{"compound": "tetragonal PbAl2HfO6", "space_group": "No. 121", "method": "HSE06@PBE", "calculated VBM–CBM gap [eV]": 3.67}
{"compound": "triclinic ordered Zr0.25Ti0.75O2", "space_group": "No. 1", "method": "DFT (PBEsol)", "calculated VBM–CBM gap [eV]": 2.50}
{"compound": "rhombohedral Mn3FeSi4", "space_group": "No. 146", "system": "+4.5% [1-100]/[11-20] shear strain", "method": "PET-OMat-S (machine-learned potential)", "strain energy [meV atom⁻¹]": 9.410, "τ [GPa]": 5.922}
{"compound": "cubic CsRbSnCl6", "space_group": "No. 216", "method": "SevenNet-l3i5 (machine-learned potential)", "bulk modulus B0 [GPa]": 9}
{"compound": "columbite-type SnO2", "system": "at 8 GPa", "method": "LAK", "calculated VBM–CBM gap [eV]": 2.52, "experiment": "SnO2 (Pbcn): band gap = 3.74 eV (film, optical transmission)"}
{"compound": "hexagonal BaTl2", "space_group": "No. 194", "method": "RPBE", "remark": "doubtful", "density of states within about 0.2 eV of the Fermi energy [states/eV per atom]": 0.326}
{"compound": "Mn3Co2Ni", "space_group": "P4/mmm", "method": "MEAM (force field)", "remark": "without LO-TO splitting", "highest Γ-point phonon frequency [cm-1]": 281}
{"compound": "rhombohedral LuYO2F2", "space_group": "No. 160", "method": "DFT (PBEsol)", "ρ [g/cm3]": 7.344, "average nearest-neighbor distance [Å]": 2.276, "lattice parameter a [Å]": 3.742, "cell parameter along the c axis [Å]": 18.68, "average Lu-site bond length (8 nearest neighbors) [Å]": 2.307}
{"compound": "trigonal ScInTe3", "space_group": "No. 156", "method": "r2SCAN+D3(BJ)", "cell volume per atom [A^3/atom]": 34.7}
{"compound": "NbW", "space_group": "Pm-3m", "method": "r2SCAN meta-GGA", "density of states within about 0.2 eV of the Fermi energy [states/eV per atom]": 0.608, "Fermi-surface average of vF [10⁵ m/s]": 7.900, "modulus of rigidity (Hill average) [GPa]": 72.69, "aggregate Young's modulus Y (VRH) [GPa]": 198.2, "E − E(Cmmm) [meV atom⁻¹]": 5.27}
{"compound": "monoclinic CrTi2ZrN4", "space_group": "No. 10", "method": "DFT (PBEsol)", "lattice parameter a [Å]": 5.178, "b-axis lattice constant [Å]": 3.043, "cell parameter along the c axis [Å]": 5.254, "ρ [g/cm3]": 6.281, "average nearest-neighbor distance [Å]": 2.106, "angle between the a and c axes of the conventional cell [degrees]": 109.6}
{"compound": "tetragonal CeRhCd2In3", "space_group": "No. 115", "method": "DFT (PBEsol)", "total magnetic moment per atom [μ_B/atom]": 0.10}
{"compound": "rhombohedral LiMnPO4", "space_group": "No. 148", "method": "PET-OMat-S (machine-learned potential)", "remark": "not the ground state", "cell volume per atom [A^3/atom]": 12.3, "experiment": "LiMnPO4 (Pnma): volume = 10.81 Å³/atom (diffraction)"}
{"compound": "trigonal PbSiN2", "space_group": "No. 156", "system": "(0001)-plane biaxial strain: +0.5%", "method": "MACE-MPA-0+D3(BJ) (machine-learned potential)", "cell volume per atom [A^3/atom]": 16.0}
{"compound": "cubic ZrNi4Zn", "space_group": "No. 216", "system": "+0.8% uniaxial strain parallel to [001]", "method": "DFT (PBEsol)", "ρ [g/cm3]": 8.694, "average nearest-neighbor distance [Å]": 2.480, "shortest Zr–X distance (X in the first shell) [Å]": 2.768, "d_max from Zr to its first coordination shell [Å]": 2.896, "mean strain normal to the load axis [%]": -0.265}
{"compound": "trigonal TiSiC2", "space_group": "No. 156", "method": "DFT-LDA", "conduction-band effective mass [m0]": 0.86}
{"compound": "tetragonal K2PbSnF6", "space_group": "No. 123", "method": "optB88-vdW", "calculated VBM–CBM gap [eV]": 2.10}
{"compound": "ZrGa2-type TiAl2", "system": "-2% uniaxial strain parallel to [010]", "method": "PET-OMAD-S (machine-learned potential)", "cell volume per atom [A^3/atom]": 15.4, "experiment": "unstrained TiAl2 (Cmmm): volume = 16.09 Å³/atom (diffraction)"}
{"compound": "trigonal ordered In0.5Ga0.5S", "space_group": "No. 164", "method": "r2SCAN+D3(BJ)", "calculated minimum direct energy gap [eV]": 1.423}
{"compound": "cubic In3Au", "space_group": "No. 225", "system": "lattice fixed to that of In3Ga", "method": "DFT (PBEsol)", "remark": "doubtful", "Fermi-surface average of vF [10⁵ m/s]": 10.96}
{"compound": "monoclinic NiCu5", "space_group": "No. 12", "system": "(001)-plane biaxial strain: +2%", "method": "DFT-LDA", "density of states within about 0.2 eV of the Fermi energy [states/eV per atom]": 0.400, "strain energy [meV atom⁻¹]": 8.958, "direction-averaged in-plane stress σip (positive for tension) [GPa]": 6.564}
{"compound": "orthorhombic Hf2TiSiO8", "space_group": "No. 35", "system": "(100)-plane biaxial strain: -1%", "method": "PET-OMat-S (machine-learned potential)", "strain energy [meV atom⁻¹]": 4.053, "direction-averaged in-plane stress σip (positive for tension) [GPa]": -6.098}
{"compound": "Sn2SSe", "space_group": "Pmm2", "system": "+1.5% uniaxial strain along [001]", "method": "DFT (PBE)", "lattice parameter a [Å]": 4.168, "b-axis lattice constant [Å]": 5.965, "cell parameter along the c axis [Å]": 4.362, "ρ [g/cm3]": 5.335, "average nearest-neighbor distance [Å]": 2.837, "shortest Sn–X distance (X in the first shell) [Å]": 2.763}
{"compound": "rock-salt MgS", "space_group": "Fm-3m", "method": "DFT (PBE)", "ε∞ (isotropic average)": 5.414, "n∞ (orientational average)": 2.327, "signed birefringence (nε − nω)": 0.000, "experiment": "electronic permittivity = 5.1 (rock salt), refractive index = 2.271 (at 589 nm, 298 K)"}